MgCd₂SeTe₂ (No. 8), +3% [010] uniaxial strain
functional: HSE06@PBE
calculated lowest direct band-gap energy E_dir: 1.805 eV

MgZnAsCl, sheet, -0.5% biaxial strain in its plane
functional: HSE
calculated lowest direct band-gap energy E_dir: 1.984 eV

Al₄N₃P (No. 187)
functional: PBE+D3(BJ)
calculated lowest direct band-gap energy E_dir: 1.421 eV

GeS2 (Ibam), on the lattice of SiS2
functional: PBEsol0
calculated lowest direct band-gap energy E_dir: 3.705 eV

BN (P-6m2)
functional: GW (G₀W₀@PBE)
calculated lowest direct band-gap energy E_dir: 5.909 eV
experiment: BN (hexagonal layered, P63/mmc): smallest direct gap = 6.36 eV (film, 300 K, photocurrent excitation spectroscopy)

GeSiC₂ (No. 115)
functional: PBE+D3
calculated lowest direct band-gap energy E_dir: 1.857 eV

TaNbO₅ (No. 25), -2% [001] uniaxial strain
functional: HSE06@PBE
calculated lowest direct band-gap energy E_dir: 4.395 eV

CsHClF (Ima2)
functional: DFT-LDA
calculated lowest direct band-gap energy E_dir: 4.866 eV